Calculated properties

Task: estimate the HSE06 result for Au substituting for Ga in alpha-Ga2O3 (space group R-3c) (6.25% Au).
Answer: lattice constant a 5.017 Å, lattice constant c 13.53 Å, mean distance from the doped site to its 6 nearest neighbours 2.149 Å and change in volume per atom 2.145 %

Q: What does PBEsol give for Ba3Mn2S6 (space group Fmmm, orthorhombic)?
A: The lattice constant a is 6.541 Å, the lattice constant b is 6.543 Å and the lattice constant c is 24.78 Å.

Q: What does r2SCAN give for KLaGeSe4 (space group P21, monoclinic)?
A: The lattice constant a is 6.967 Å, the lattice constant b is 7.119 Å and the lattice constant c is 9.049 Å.

Q: What does r2SCAN give for Sr6CSeCl6 (space group P4/mmm, tetragonal)?
A: The lattice constant a is 5.938 Å and the lattice constant c is 11.91 Å.

Task: estimate the r2SCAN result for W_Sc (13-fold site) in Sc4HfRu (space group P4/mmm, tetragonal) (substitution level 1/16).
Answer: lattice constant a 3.220 Å, lattice constant c 12.26 Å, mean distance from the doped site to its 13 nearest neighbours 2.999 Å and change in volume per atom -3.258 %

Task: estimate the r2SCAN+D3(BJ) result for Cd substituting for Ga in In5GaTeSe5 (space group P3m1) (1 in 4).
Answer: lattice constant a 4.054 Å, lattice constant c 25.14 Å, mean distance from the doped site to its 4 nearest neighbours 2.688 Å and change in volume per atom 0.584 %

Q: What does r2SCAN give for Pd5AuIn4 (space group P4/mmm, tetragonal)?
A: The lattice constant a is 3.267 Å and the lattice constant c is 16.08 Å.

Task: estimate the r2SCAN result for BaPtPd2Ga4 (space group R-3m, rhombohedral).
Answer: lattice constant a 4.301 Å and lattice constant c 29.48 Å

Task: estimate the r2SCAN result for Cr_Te in TeO3 (space group R-3c, rhombohedral) (substitution level 1/8).
Answer: lattice constant a 4.907 Å, lattice constant c 13.00 Å, mean distance from the doped site to its 6 nearest neighbours 1.836 Å and change in volume per atom -1.660 %

Q: What does r2SCAN give for delafossite PtCoO2?
A: The lattice constant a is 2.823 Å and the lattice constant c is 17.79 Å.
Experimentally, it has a = 2.82, c = 17.8 Å (delafossite).

Task: estimate the r2SCAN result for Li_Cu in Hf4CuGaC2 (space group P-6m2, hexagonal) (substitution level 1/4).
Answer: lattice constant a 3.261 Å, lattice constant c 13.83 Å, mean distance from the doped site to its 6 nearest neighbours 2.883 Å and change in volume per atom 0.992 %

Task: estimate the PBEsol result for La_U in UCu2Si2 (space group I4/mmm, tetragonal) (substitution level 1/5).
Answer: lattice constant a 3.953 Å, lattice constant c 9.864 Å, mean distance from the doped site to its 16 nearest neighbours 3.110 Å and change in volume per atom 2.024 %

Q: What does PBEsol give for S_Se (site 4 of 4) in PbSnSe2 (space group P2/m, monoclinic) (substitution level 1/16)?
A: The lattice constant a is 8.471 Å, the lattice constant b is 6.005 Å, the lattice constant c is 9.485 Å, the mean distance from the doped site to its 6 nearest neighbours is 2.949 Å and the change in volume per atom is -0.635 %.

Q: What does r2SCAN give for V4Mo4Cr (space group I4/mmm, tetragonal)?
A: The lattice constant a is 9.110 Å, the lattice constant c is 3.044 Å, the density is 8.406 g/cm³, the mean distance to the nearest neighbour is 2.591 Å and the shortest distance between two atoms is 2.580 Å.

Task: estimate the r2SCAN result for Ba3Nb2O7 (space group I4/mmm, tetragonal).
Answer: lattice constant a 4.095 Å and lattice constant c 21.64 Å

Task: estimate the r2SCAN result for Mg2PdZn5 (space group I4/mmm).
Answer: lattice constant a 5.494 Å and lattice constant c 8.067 Å